Computed values

Calculations on a (001)-oriented surface of germanium telluride (P4/m, tetragonal) (9.9 Å film) with AM05 yield a computed band gap of 0.74 eV. In the lab, bulk GeTe (distorted rock salt, R3m) shows a band gap of 0.6 eV.

Calculations on SnAgY (P6$_3$mc, hexagonal) with HSE06 yield a computed band gap of 0.00 eV.